Simulation summary

Al2BiSe4 [No. 126] (lattice parameters set to Ga2BiSe4 values) was studied in GGA-PBEsol, where its directionally averaged hole effective mass (harmonic mean) equals 0.713 m₀.
Within GLLB-SC, thortveitite (Sc2Si2O7) [No. 12] is found to have a calculated band gap of 7.9 eV.
Within GGA-PBE, hcp Co is found to have a net magnetic moment μ of 1.6 μ_B/atom. Experimentally, Co (P63/mmc) has a saturation moment per atom of 1.7 μB (0 K).
Within MACE-MPA-0 (machine-learned potential), Cs2NaLaCl6 [P4/mmm] (at 4 GPa) is found to have a volume of 30 Å^3/atom.
Within PET-MAD-S 1.6 (machine-learned potential), ZrTi2NbN4 [No. 65] is found to have a ΔH_f of -1.7 eV per atom.
Within SevenNet-l3i5 (machine-learned potential), orthorhombic FeSe2 is found to have a softest optical mode frequency at q = 0 (negative if unstable) of 121.6 1/cm.
Within r2SCAN+rVV10, Pb2ZrTiO6 [No. 123] (at a pressure of 12 GPa) (remark: doubtful) is found to have an electron effective mass of 0.76 m₀.
Ga4Te2SeS [No. 156] was studied in LDA (remark: doubtful: it includes the strain energy of another functional's geometry), where its ΔH_f equals -0.4 eV per atom.
Na2Au2TeSe [No. 99] (at a pressure of 0.5 GPa) was studied in GGA-PBEsol, where its softest optical mode frequency at q = 0 (negative if unstable) equals -66.16 1/cm.
AlB3N4 [No. 25] (at a pressure of 2 GPa) was studied in rev-vdW-DF2, where its volume equals 9 Å^3/atom.
Within PBE+D3(BJ), wurtzite InSb [P63mc] (remark: without LO-TO splitting) is found to have a top zone-centre optical mode of 181 1/cm. Experimentally, InSb (zincblende, F-43m) has a highest zone-centre phonon of 179.6 cm⁻¹ (300 K, polarized micro-Raman).
Ba2MnFeO6 [No. 123] was studied in LDA, where its DOS within ~0.2 eV of E_F equals 0.389 states/eV per atom, its spin polarization near the Fermi level equals 51.83 % and its largest local spin magnetic moment μ_spin equals 2.982 μ_B.
Within r²SCAN, ordered Sc0.25Al0.75N [No. 25] is found to have a volume of 11 Å^3/atom.
Ba2RuNbO6 [No. 123] ((110) biaxial strain, ε = +1.5%) was studied in GGA-PBEsol, where its volume equals 13 Å^3/atom.
Hf4CN2 [No. 139] was studied in GGA-PBE, where its DOS within ~0.2 eV of E_F equals 0.463 states/eV per atom.
Cs2LiVO4 [Cmc21] was studied in PBE+U, where its largest local spin magnetic moment μ_spin equals 0.000 μ_B.
MgSe [P63mc] was studied in GGA-PBE, where its volume equals 27 Å^3/atom.
Within GGA-PBEsol, NbV3O8 [Cm] (no spin) is found to have a volume of 11 Å^3/atom.
CuBiH4 [No. 65] (at a pressure of 1 GPa) was studied in PBE+D3(BJ), where its DOS within ~0.2 eV of E_F equals 0.227 states/eV per atom.
Within TPSS, Hf3TiNb2N6 [P-3m1] is found to have a DOS within ~0.4 eV of E_F of 0.365 states/eV per atom.
Within PET-OMat-S (machine-learned potential), Ti4Mo2BN [P-3m1] is found to have a ΔH_f of -0.4 eV per atom.
Within r²SCAN, cubic SrHfO3 is found to have a volume of 14 Å^3/atom.
MnFePdNi5 [No. 25] was studied in BLYP (remark: doubtful: it includes the strain energy of another functional's geometry), where its ΔH_f equals 0.0 eV per atom.
In2Ga3AlN6 [No. 8] ((001) biaxial strain, ε = +3%) was studied in HSE06@PBE, where its calculated smallest valence-to-conduction band gap at the same k-point equals 2.025 eV.